Computed values

MACE-MPA-0 (machine-learned potential) predicts that monoclinic CaMgY<sub>2</sub>O<sub>8</sub> (No. 8) has a formation energy of -2.46 eV/atom.
mBJ predicts that cubic GeHfO<sub>3</sub> (No. 221) has a median energy of the optical transitions of 5.545 eV.
MACE-MPA-0 (machine-learned potential) predicts that orthorhombic Ni<sub>2</sub>AlB<sub>2</sub> (No. 65) (remark: without LO-TO splitting) has a highest zone-center phonon frequency of 820 cm-1.
DFT (PBEsol) gives Cs3RbSe2 (P-4m2) an elastic constant C13 of 9.20 GPa, an elastic constant C33 of 23.80 GPa, an elastic constant C44 of 4.66 GPa, a Poisson's ratio (Hill average) of 0.324, a longitudinal speed of sound in a polycrystal of 2.366 km/s and a transverse speed of sound in a polycrystal of 1.206 km/s.
MACE-MPA-0 (machine-learned potential) gives tetragonal Hf<sub>2</sub>FeCu (No. 123) (remark: without LO-TO splitting) a highest zone-center phonon frequency of 138 cm-1.
PBEsol+SOC gives monoclinic Mn<sub>2</sub>SeTe (No. 8) a largest spin moment on one atom of 4.173 μB and a largest orbital moment on one atom, in size of 0.026 μB.
LAK gives trigonal Ti<sub>3</sub>Mn<sub>8</sub>Al (No. 156) (remark: doubtful: it includes the strain energy of another functional's geometry) a formation energy of 0.40 eV/atom.
hybrid DFT (HSE06) gives Y2Hf3N4 (P-3m1) (on the lattice of Sc2Hf3N4) (remark: doubtful) a density of states within about 0.2 eV of the Fermi level of 0.223 states/eV per atom.
rVV10 gives HfMo2Se8 (P-3m1) (remark: doubtful: the gap is so narrow that the bands may be inverted) a hole mass (harmonic mean over directions) of 0.458 m_e.
In experiments on TiTe (P63/mmc), the volume is 20.34 Å³/atom (diffraction). DFT-LDA gives NiAs-type TiTe (No. 194) a volume of 20.2 Å³/atom.
BEEF-vdW gives tetragonal Ba<sub>2</sub>ScFeO<sub>6</sub> (No. 123) (parallel spin configuration) a volume of 13.5 Å³/atom.
DFT (r2SCAN) predicts that MgMnCu2N (P4/mmm) has a net magnetic moment of 0.00 μB/atom.